Simulation summary

When ordered MoS0.5Se1.5 in Pmn21 (-2.4% biaxial strain in the (001) plane) is calculated with MACE-MPA-0+D3(BJ) (machine-learned potential), the average volume per atom is 19 Å3/atom.

When ordered Ga0.5Al0.5Sb in R3m (-1% biaxial strain in the (0001) plane) is calculated with DFT-LDA, the average volume per atom is 28 Å3/atom.

When Ni2CoPd in P4/mmm is calculated with DFT (PBE), the average volume per atom is 12 Å3/atom.

We ran DFT (PBEsol) on Cd2ZnS2Se in P3m1 and found that its average volume per atom is 24 Å3/atom.

When Cr2CoGa in Fm-3m (at 4.5 GPa) is calculated with SevenNet-l3i5 (machine-learned potential), the average volume per atom is 12 Å3/atom.

When Rh3Co7 in P3m1 (+2% biaxial strain in the (0001) plane) is calculated with PET-OMat-S (machine-learned potential), the average volume per atom is 12 Å3/atom.

Measurements on unstrained ScAlO3 (Pnma) find a volume of 9.30 Å³/atom (293 K, diffraction). We ran DFT (PBEsol) on scandium aluminate in R3c (+1.5% biaxial strain in the (0001) plane) and found that its average volume per atom is 10 Å3/atom.

We ran DFT (PBE) on ordered Ta0.5Nb1.5Se3 in Pm (+2% biaxial strain in the (001) plane) and found that its average volume per atom is 21 Å3/atom.

When titanium orthosilicate in Cmmm (-0.75% biaxial strain in the (010) plane) is calculated with DFT (PBEsol), the average volume per atom is 9 Å3/atom.

When Sc2GaAlN4 in R3m is calculated with DFT-LDA, the average volume per atom is 10 Å3/atom.

When InGaPSb in Pmm2 is calculated with DFT (PBE), the average volume per atom is 28 Å3/atom.

We ran PET-MAD-S 1.6 (machine-learned potential) on LaYPt4Si4 in P4mm and found that its average volume per atom is 18 Å3/atom.

We ran DFT-LDA on ordered NiP0.5As0.5 in P-6m2 (+3% biaxial strain in the (0001) plane) and found that its average volume per atom is 13 Å3/atom.

We ran DFT (PBEsol) on TaCoAgZn in P4mm (at 8 GPa) and found that its average volume per atom is 14 Å3/atom.

When BeGeS3 in R3m (-2.4% biaxial strain in the (0001) plane) is calculated with DFT-LDA, the average volume per atom is 17 Å3/atom.

We ran DFT (PBEsol) on Hf5TiN6 in C2/m and found that its average volume per atom is 11 Å3/atom.

As measured, BaTiO3 (Pm-3m) has a volume of 12.87 Å³/atom (diffraction). When cubic perovskite BTO is calculated with DFT (PBE), the average volume per atom is 13 Å3/atom.

When Be8ErV4 in I4/mmm is calculated with DFT (PBE), the average volume per atom is 12 Å3/atom.

In experiments on SrTiO3 (Pm-3m) at ambient pressure, the volume is 11.91 Å³/atom (diffraction). When cubic STO (at 4 GPa) is calculated with DFT (PBEsol), the average volume per atom is 12 Å3/atom.

Experiment gives unstrained IrO2 (P42/mnm) a volume of 10.68 Å³/atom (diffraction). We ran r²SCAN+SOC on rutile iridium oxide (-2% uniaxial strain along [110]) and found that its average volume per atom is 11 Å3/atom.

Measurements on Si (Fd-3m) at ambient pressure find a volume of 20.02 Å³/atom (298 K, diffraction). We ran PET-OMAD-S (machine-learned potential) on Si in Pm-3m (at 10 GPa) and found that its average volume per atom is 15 Å3/atom.

When CuFeI4 in Cm (-4.5% biaxial strain in the (001) plane) is calculated with DFT-LDA, the average volume per atom is 26 Å3/atom.

When Fe3CoB4 in Pm (+1% uniaxial strain along [001]) is calculated with PET-OMat-S (machine-learned potential), the average volume per atom is 8 Å3/atom.

We ran revPBE on Mg4TeSeS2 in Cm and found that its average volume per atom is 28 Å3/atom.